DD-r2SCANH with spin-orbit coupling run on M-YTaO4 in C2/c finished: theoretical Eg = 6.70 eV; vs lab value: optical gap 5.0 eV (single crystal, absorption edge from Tauc plots of polarized transmittance)
r²SCAN run on strontium nickel phosphide SrNiP in P63/mmc, nonmagnetic calculation finished: density ρ = 4.95 g cm⁻³, atomisation energy per atom = 4.23 eV per atom, DOS(EF) = 0.68 per eV per atom
r²SCAN run on intermetallic La2Ni6Zn9Al2 in R-3m finished: volume per atom = 15.0 Å³/atom
HSE run on rubidium zinc indium phosphide RbZnIn2P3 in P3m1 finished: theoretical Eg = 1.53 eV
HSE run on CuCN in R3m finished: theoretical minimum direct band gap = 4.82 eV, density ρ = 2.15 g cm⁻³, ΔE vs. competing phases = 321 meV/atom; vs lab value: CuCN (phase not stated): density 2.9 g/cm³ (given as specific gravity)
GGA-PBE run on lithium manganese fluoride Li3MnF5 in Cc finished: site magnetic moment (max.) = 4.06 μ_B, spontaneous magnetization = 0.00 T, energy gain of the FM state over the most stable alternative spin configuration = -3 meV per magnetic atom
HSE run on CaEu(CO3)2 in R-3 finished: Eg^HSE06 = 3.42 eV
r2SCAN+U run on barium lanthanum nickel oxide Ba5LaNi2O10 in Fmm2 finished: density ρ = 6.17 g cm⁻³, ΔE vs. competing phases = 51 meV/atom, DOS(EF) = 0.43 per eV per atom